First-principles data

β-CoAl by r2SCAN => N(E) within ~0.2 eV of EF 0.346 states/eV per atom, Tm 2380 K [experiment: melting point = 1946 K (differential thermal analysis)]
CsCl-type MgPd [Pm-3m] by LDA => N(E) within ~0.2 eV of EF 0.405 states/eV per atom
tetragonal NaFeAs [P4/nmm], +2.4% biaxial strain in the (001) plane, other dimensions held by PBE => N(E) within ~0.2 eV of EF 0.481 states/eV per atom
IrV3O6 [R3m] by PBE => N(E) within ~0.2 eV of EF 0.628 states/eV per atom
orthorhombic CrMoC2 [Pmm2] by r2SCAN => N(E) within ~0.2 eV of EF 0.263 states/eV per atom, mean carrier speed at the Fermi energy 4.128 10⁵ m/s
tetragonal Fe2Pt3Pd3 [P4mm], -2.25% biaxial strain in the (001) plane, other dimensions held by PBE => N(E) within ~0.2 eV of EF 1.030 states/eV per atom, spin polarization around the Fermi energy -40.02 %, maximum atom-resolved spin moment 3.222 μB, strain energy 21.97 meV/atom, mean in-plane stress σ∥ (positive = tensile) -11.07 GPa
rock-salt InP, on the lattice of InAs by PBEsol => N(E) within ~0.2 eV of EF 0.609 states/eV per atom, mean carrier speed at the Fermi energy 6.956 10⁵ m/s
tetragonal RuIrGeSi [P4mm], +1% biaxial strain in the (001) plane, other dimensions held by r2SCAN => N(E) within ~0.2 eV of EF 0.459 states/eV per atom, mean carrier speed at the Fermi energy 5.061 10⁵ m/s, strain energy 4.742 meV/atom, mean in-plane stress σ∥ (positive = tensile) 5.191 GPa
alpha-Ti [P63/mmc] by LDA => N(E) within ~0.2 eV of EF 1.062 states/eV per atom, mean carrier speed at the Fermi energy 2.754 10⁵ m/s
tetragonal AgAs2 [I4/mmm] by PBE => N(E) within ~0.2 eV of EF 0.325 states/eV per atom, mean carrier speed at the Fermi energy 10.03 10⁵ m/s, ΔE relative to Pnnm 93.72 meV/atom
TiTaRu2 [P2/m], on the lattice of TiTaAl2 by LDA => N(E) within ~0.2 eV of EF 1.103 states/eV per atom, mean carrier speed at the Fermi energy 3.150 10⁵ m/s
rhombohedral Hf2W2C3 [R-3m], +1.5% uniaxial strain along [0001] by WC => N(E) within ~0.2 eV of EF 0.474 states/eV per atom
orthorhombic Lu2IrCoC2 [Pmmm] by r2SCAN => N(E) within ~0.2 eV of EF 0.468 states/eV per atom
hexagonal GaBC [P-6m2] by r2SCAN => N(E) within ~0.2 eV of EF 0.251 states/eV per atom, mean carrier speed at the Fermi energy 7.811 10⁵ m/s
trigonal Zr4Al2CN [P-3m1] by r2SCAN => N(E) within ~0.2 eV of EF 0.360 states/eV per atom
rhombohedral Li5Sb [R32], +1.6% biaxial strain in the (0001) plane by WC => N(E) within ~0.2 eV of EF 0.404 states/eV per atom
ScCu2PS2 [I4/mmm] by PBE => N(E) within ~0.2 eV of EF 0.738 states/eV per atom
Ti3HfCN3 [Amm2] by WC => N(E) within ~0.2 eV of EF 0.375 states/eV per atom
cubic FePt [Pm-3m] by r2SCAN (remark: not the ground state) => N(E) within ~0.2 eV of EF 1.075 states/eV per atom, spin polarization around the Fermi energy -74.12 %, maximum atom-resolved spin moment 3.279 μB [experiment: FePt (chemically ordered): ordered moment = 2.8 μB (for Fe, neutron diffraction)]
TiCu [Amm2], -2% uniaxial strain along [100] by PBE => N(E) within ~0.2 eV of EF 1.051 states/eV per atom, strain energy 2.192 meV/atom, σ_uniaxial (tensile > 0) -2.274 GPa
hexagonal Pd2Ge [P63/mmc] by rev-vdW-DF2 => N(E) within ~0.2 eV of EF 0.575 states/eV per atom
Hf2Zr2AuCu [C2/m], -4.5% biaxial strain in the (010) plane, other dimensions held by LDA => N(E) within ~0.2 eV of EF 0.548 states/eV per atom
monoclinic GeSi2C2Sn [Cm], +0.75% biaxial strain in the (100) plane by PBE => N(E) within ~0.2 eV of EF 0.092 states/eV per atom, strain energy 1.305 meV/atom, mean in-plane stress σ∥ (positive = tensile) 1.926 GPa
monoclinic ordered PtGe0.25Si0.75 [Pm] by revPBE => N(E) within ~0.2 eV of EF 0.250 states/eV per atom
orthorhombic ordered Ge0.625Sn0.375 [Pmm2] by PBEsol (remark: doubtful) => N(E) within ~0.2 eV of EF 0.051 states/eV per atom
Ca2N [R-3m] by PBE+D3(BJ) => N(E) within ~0.2 eV of EF 0.316 states/eV per atom, mean carrier speed at the Fermi energy 4.387 10⁵ m/s
cubic Mo [Fm-3m] by WC+SOC => N(E) within ~0.2 eV of EF 1.231 states/eV per atom, mean carrier speed at the Fermi energy 5.478 10⁵ m/s
CaCu5-type LaCo5, +1.5% biaxial strain in the (0001) plane by PBE => N(E) within ~0.2 eV of EF 1.713 states/eV per atom, spin polarization around the Fermi energy -81.16 %, maximum atom-resolved spin moment 1.536 μB, strain energy 2.948 meV/atom, mean in-plane stress σ∥ (positive = tensile) 1.963 GPa [experiment: unstrained LaCo5 (P6/mmm): ordered moment = 1.76 μB (for Co, 293 K, time-of-flight neutron powder diffraction)]
tetragonal ordered Si0.5Ge0.5 [I-4m2] by SCAN => N(E) within ~0.2 eV of EF 0.344 states/eV per atom, mean carrier speed at the Fermi energy 13.89 10⁵ m/s
cubic Be4TiV [F-43m], +1.6% biaxial strain in the (110) plane by PBEsol => N(E) within ~0.2 eV of EF 0.739 states/eV per atom, spin polarization around the Fermi energy -45.91 %, maximum atom-resolved spin moment 1.367 μB, strain energy 4.480 meV/atom, mean in-plane stress σ∥ (positive = tensile) 4.811 GPa
cubic BaVO3 [Pm-3m] by LDA => N(E) within ~0.2 eV of EF 0.322 states/eV per atom, spin polarization around the Fermi energy 9.38 %, isotropic shear modulus μ (Hill approximation) 130.4 GPa, VRH Young's modulus 323.9 GPa, stiffness matrix element C11 359.9 GPa, stiffness matrix element C12 133.8 GPa
ZrN [P63/mmc] by PBEsol => N(E) within ~0.2 eV of EF 0.262 states/eV per atom